Computed values

the strontium cobalt palladium oxide SrCoPdO6 in P-31m (uniaxial [0001] strain of -1%) was studied in r2SCAN (remark: doubtful: two programs disagree under PBEsol), where its net moment equals 0.2 μB/atom.
Measurements on LiCoO2 (R-3m) find a volume of 8.04 Å³/atom (298 K, diffraction). Within AM05, the lithium cobalt oxide LiCoO2 in P63/mmc is found to have a volume of 8 Å³/atom.
Within PET-OMAD-S (machine-learned potential), Zn2GeSiN4 in I-4 is found to have a volume of 11 Å³/atom.
Within r2SCAN, the magnesium gallium telluride MgGa2Te4 in Ama2 is found to have a hole mass (harmonic mean over directions) of 0.588 m_e, a median energy of the optical transitions of 4.365 eV and an energy relative to the I-42m order of 10.84 meV/atom.
As measured, Bi2S3 (phase not stated) has a band gap of 1.3 eV (direct, approximate). the bismuth sulfide Bi2S3 in P21/c was studied in rev-vdW-DF2 (remark: doubtful: it relaxed to a cell whose proportions differ from the given one's by over 8%), where its calculated band gap equals 0.5 eV.
Within HSE06, In2Al4As5P in P3m1 is found to have a calculated smallest direct gap of 1.466 eV.
the vanadium chloride VCl3 in C2/m was studied in r2SCAN+D3(BJ)+SOC, where its net moment equals 0.5 μB/atom.
Experiment gives SeO3 (P-421c) a volume of 15.32 Å³/atom (diffraction). SeO3 in Cmcm was studied in rev-vdW-DF2, where its volume equals 19 Å³/atom.